DFT results

| Crystal | Space group | Case | Theory | Remark | Result | experiment |
|---|---|---|---|---|---|---|
| HfSiC2 | Pmc2_1 | (010) surface plane, 12.4 Å thick film | DFT (PBEsol) | - | γ_surf 2.1 J/m2 | - |
| B2 PtAl | Pm-3m | (110) surface plane, 10.8 Å thick film | MEAM (force field) | - | γ_surf 1.8 J/m2 | - |
| NbPdZn2 | - | thin film exposing the (110) face, roughly 8 angstroms thick, using the ordered phase's crystallographic axes, outermost niobium atoms replaced by titanium | hybrid DFT (HSE06) | - | density of states within about 0.2 eV of the Fermi energy 0.340 states/eV per atom; spin polarisation of the electronic states near the Fermi level -0.64 %; maximum local spin moment 1.444 μB | - |
| NaLiCO3 | P6_3/mmc | - | DFT (r2SCAN) | - | E_form -1.8 eV atom⁻¹ | - |
| Hf3NbMn8 | P3m1 | - | rev-vdW-DF2 | - | density of states within about 0.4 eV of the Fermi energy 1.335 states/eV per atom; spin polarisation of the electronic states near the Fermi level 7.15 %; maximum local spin moment 0.651 μB | - |
| NiSn | P6_3/mmc | (10-10) surface plane, 13.6 Å thick film | vdW-DF2 | - | work function Φ 4.2 eV | - |
| Nb2VCr | C2 | - | DFT (r2SCAN) | - | average volume per atom 15 Å³/atom | - |
| Ta3NbCo2Si4 | C2 | - | DFT (r2SCAN) | - | transverse sound velocity vt of the polycrystalline aggregate 3.737 km s⁻¹; Debye temperature from elastic constants 513.9 K | - |
| HfMn4As2 | P4_2/mnm | (001) surface plane, 9.4 Å thick film | hybrid DFT (HSE06) | doubtful | work function Φ 4.2 eV | - |
| CuAl2-type FeGe2 | - | - | DFT-LDA | - | density of states within about 0.4 eV of the Fermi energy 0.624 states/eV per atom; spin polarisation of the electronic states near the Fermi level -30.58 %; maximum local spin moment 1.167 μB | ordered moment 1.2 μB (tetragonal Al2Cu type, for Fe) |
| HfSi2C3 | Imm2 | - | DFT (PBEsol) | without LO-TO splitting | highest-frequency Γ mode without LO–TO splitting 790 cm-1 | - |
| ScZr4Co5 | P4/mmm | - | MACE-MPA-0 (machine-learned potential) | - | lowest ω_opt(Γ) (< 0 if imaginary) 43.53 cm-1 | - |